Bi2ClF5 (space group P21/m) was studied in an optimally tuned hybrid (PBE-based, with a spin-orbit correction), where its calculated lowest direct band gap minus fundamental band gap from the optimally tuned hybrid equals 0.10 eV.
AgRhS2 (space group P21/m) (gap: HSE06, wavelength: 589, thickness: 500) was studied in r2SCAN with independent particles and HSE06's gap, at long wavelengths, where its long-wavelength refractive index (IPA) equals 3.24 and its zero-frequency birefringence at the independent-particle level equals 0.020.
The (331) surface of Ni2TaAl (space group Fm-3m) (no spin) was studied in r²SCAN, where its WF equals 4.6 eV.
Fe3Zn (space group Cmmm) was studied in r²SCAN, where its bulk modulus K equals 154 GPa.
YPt5Ga2 (space group I4/mmm) was studied in r²SCAN, where its magnetic moment per atom equals 0.0 μ_B/atom.
The (001) surface of PdAg4Au7 (space group P-1) was studied in r²SCAN, where its WF equals 4.8 eV.
Within r²SCAN, hexagonal LuFeO3 (space group P6_3cm) is found to have a bulk modulus K of 177 GPa.
C13H7NF4 (space group P-1) was studied in HSE06+D3, where its V/N equals 11 Å³ per atom.
CdMnTe2 (space group R3m) was studied in HSE06, where its calculated VBM–CBM gap equals 2.3 eV. As measured, CdMnTe2 (alloy, F-43m) has a band gap of 2.1 eV (293 K, optical absorption edge).
Ti2PbC MAX phase was studied in r²SCAN, where its magnetic moment per atom equals 0.0 μ_B/atom.
Mn5Ge3 (space group P6_3/mcm) was studied in PBEsol+DMFT at 600 K with a fixed double counting, where its magnetic-ion share of the DMFT DOS at the gap edge where that share is smaller (0 if gapless or if a wide band sets the gap) equals 0.00 % and its DMFT average long-lived local moment per Mn atom equals 2.73 μ_B.
YCrB4 (space group Pbam) was studied in HSE06, where its calculated VBM–CBM gap equals 0.0 eV. In experiments on it, the band gap is 0.17 eV.
Cd4MnTe5 (space group I-4) was studied in r2SCAN+rVV10, where its magnetic moment per atom equals 0.0 μ_B/atom.
Within r²SCAN, BaTe4O9 (space group C2/c) is found to have a V/N of 17 Å³ per atom. In the lab, it shows a volume of 16.88 Å³/atom (293 K, diffraction).
The (103) surface of Zn(OH)2 (space group P212121) was studied in r2SCAN+rVV10, where its surface energy γ equals 0.8 J/m².
Hf2MnB2 (space group P4/mbm) was studied in r²SCAN, where its enthalpy of formation equals -0.7 eV per atom.